formula  symmetry  system  method  remark  result  expt.
Ba3SiN3  R-3  -  PBEsol  -  cell volume per atom 21.7 Å³ per atom  -
Ni3Zn  I4/mmm  -  r2SCAN  -  D(E) averaged from about 0.2 eV below to about 0.2 eV above EF 0.688 states/eV per atom; spin polarization near the Fermi level -51.78 %; maximum atom-resolved spin moment 0.479 Bohr magnetons  -
Mn2KBr7  Cmmm, no. 65  -  r2SCAN  not the ground state  E_form -1.19 eV/atom  -
TlFe2Se2  I4/mmm, no. 139  -  revTPSS  -  D(E) averaged from about 0.2 eV below to about 0.2 eV above EF 0.401 states/eV per atom; spin polarization near the Fermi level 38.28 %; maximum atom-resolved spin moment 2.696 Bohr magnetons  -
Zr4MgN5  Immm, no. 71  +1.5% biaxial strain in the (001) plane  r2SCAN  -  computed band gap Eg 0.00 eV  -
Cr4UC4  I4/m, no. 87  -  PBEsol  -  cell length a 7.864 angstrom; c 2.971 angstrom; density 8.931 g/cm³; average nearest-neighbor distance 1.982 angstrom  a = 7.936, c = 3.075 Å (X-ray diffraction)
Ag3NiCo2  P3m1, no. 156  +2% biaxial strain in the (0001) plane, other dimensions held  EAM (force field)  -  E_strain 10.58 meV atom⁻¹; half-trace of the in-plane stress tensor (compression negative) 5.590 GPa  -
rutile SnO2  P42/mnm  -0.75% biaxial strain in the (100) plane  GLLB-SC  -  electron band mass 0.26 mₑ  unstrained SnO2 (P42/mnm): electron mass 0.3 m_e (density-of-states)
Ag2PdSe2  Cmc21  -  PBEsol  -  E_form -0.15 eV/atom  -
TaAl2C2  Immm, no. 71  at 4.5 GPa  HISS  -  computed band gap Eg 0.00 eV  -
LaPbNaBr6  P3, no. 143  -  PET-MAD-S 1.6 (machine-learned potential)  -  C44 21.31 GPa; ν_VRH 0.304; longitudinal acoustic velocity (polycrystalline average) 3.198 km/s; transverse wave speed cT in a polycrystalline solid 1.698 km/s; θD from elastic constants 183.7 K  -
GeAs2S2Te2  Pmm2, no. 25  on the lattice of GeSb2S2Te2  TM  -  D(E) averaged from about 0.4 eV below to about 0.4 eV above EF 0.295 states/eV per atom  -
IrLa2Ba  R-3m, no. 166  -1% biaxial strain in the (0001) plane  TM  -  cell volume per atom 38.8 Å³ per atom  -
Ru6WSi5  Cmmm, no. 65  -  PBEsol  -  cell volume per atom 12.8 Å³ per atom  -
IrRu5  Cmmm  -3% biaxial strain in the (001) plane, other dimensions held  PBEsol  -  D(E) averaged from about 0.2 eV below to about 0.2 eV above EF 0.894 states/eV per atom; E_strain 68.93 meV atom⁻¹; half-trace of the in-plane stress tensor (compression negative) -28.93 GPa  -
RuSnSr2O6  C2/m, no. 12  -  optB88-vdW  -  net magnetic moment μ 0.20 μB/atom  -
In3P2Sb  I4/mmm  at 3 GPa  LDA  -  computed band gap Eg 0.00 eV  -
GaBiAg2S4  I-42m, no. 121  -  HSE06  -  computed smallest direct gap 1.902 eV  -
SnWS2Se2  R3m, no. 160  at 1.5 GPa  r2SCAN+D3(BJ)  -  cell length a 3.430 angstrom; c 36.73 angstrom; density 6.982 g/cm³; average nearest-neighbor distance 2.538 angstrom; minimum first-shell distance around Sn 2.545 angstrom; maximum distance from Sn to its first-shell neighbors 2.651 angstrom  -
NbBiBa2O6  R3, no. 146  -  HSE06  -  computed smallest direct gap 4.013 eV; hole effective mass (harmonic mean over directions) 1.898 mₑ  NbBiBa2O6 (double perovskite, R-3): smallest direct gap 3.24 eV (film, UV-vis transmission and reflection)
PbIn2Cl2Br2  C2/m, no. 12  -  LDA  doubtful: it includes the strain energy of another functional's geometry  E_form -1.05 eV/atom  -
FeC4O4  Ibam, no. 72  +1% uniaxial strain along [100]  rev-vdW-DF2  -  cell volume per atom 14.2 Å³ per atom  -
NbRu3  I4/mmm  -  optB88-vdW  -  cell volume per atom 14.8 Å³ per atom  -
CaSn2O5  C2/c  -  r2SCAN  -  hole effective mass (harmonic mean over directions) 2.233 mₑ  -
Zn2SSe  R3m  at 4.5 GPa  r2SCAN  -  cell length a 3.834 angstrom; c 18.82 angstrom; density 5.027 g/cm³; average nearest-neighbor distance 2.319 angstrom; minimum first-shell distance around Zn 2.287 angstrom; maximum distance from Zn to its first-shell neighbors 2.408 angstrom  -
ZrY2CaO6  R3, no. 146  +6.75% shear strain between [0001] and [11-20]  HSE06  -  average nearest-neighbor distance 2.141 angstrom; minimum first-shell distance around Ca 2.251 angstrom; maximum distance from Ca to its first-shell neighbors 2.581 angstrom  -
ordered Ti3In0.5Ga0.5N  P4/mmm, no. 123  -  TPSS  doubtful: it includes the strain energy of another functional's geometry  E_form -0.99 eV/atom  -
ordered Ba0.5Sr0.5Cl2  P4/mmm, no. 123  -  HSE06  -  cell volume per atom 30.9 Å³ per atom  -
ordered Mg0.5Cd0.25Zn0.25O  P3m1, no. 156  -  r2SCAN  -  cell volume per atom 12.9 Å³ per atom  -
W3Ge4  I4/mmm  -  PET-OMAD-S (machine-learned potential)  -  frequency of the lowest Γ-point optical mode (negative values denote imaginary frequencies) 100.7 cm-1  -
chalcopyrite cadmium germanium phosphide  I-42d, no. 122  -  MACE-MPA-0 (machine-learned potential)  -  C44 29.65 GPa; ν_VRH 0.343; longitudinal acoustic velocity (polycrystalline average) 4.696 km/s; transverse wave speed cT in a polycrystalline solid 2.293 km/s; θD from elastic constants 268.9 K  Debye temperature 340 K
ordered LiNbSe0.5S2.5  Cm, no. 8  -  r2SCAN  -  mean Li-site bond distance (CN = 2) 2.366 angstrom  -